Simulation summary

Formula & Symmetry & Case & expt. & Method & Remark & Result \\
\hline
Ge2Hg2P3Sb & C2, #5 & - & - & DFT (PBEsol) & - & E_f 0.05 eV atom⁻¹ \\
In3Ga3AlP7 & R3m & - & - & DFT (r2SCAN) & - & E_f -0.46 eV atom⁻¹ \\
Mg6InSn & P-6m2 & - & - & hybrid DFT (HSE06) & doubtful: it includes the strain energy of another functional's geometry & E_f -0.11 eV atom⁻¹ \\
rock-salt InN & Fm-3m & -1% uniaxial strain along [111] & unstrained InN (P63mc): band gap 0.7 eV (photoluminescence) & hybrid DFT (HSE06) & - & calculated direct gap Eg,dir 1.922 eV; energy relative to the unstrained structure 1.314 meV/atom; applied uniaxial stress (σ > 0 for tension) -3.364 GPa \\
Tl2HfBr6 (thallium hafnium bromide) & C2/m, #12 & - & - & hybrid DFT (HSE06) & - & calculated Eg 4.12 eV \\
Li3UO4 & I4/mmm & - & - & PET-OMat-S (machine-learned potential) & - & mean atomic volume 10.7 A^3/atom \\
L12 TaIr3 & Pm-3m & at 8 GPa & - & DFT (PBEsol) & - & calculated Eg 0.00 eV \\
Pb3S3Se2Sn2 & R3m, #160 & - & - & DFT (r2SCAN) & without LO-TO splitting & top zone-centre optical mode 229 cm⁻¹ \\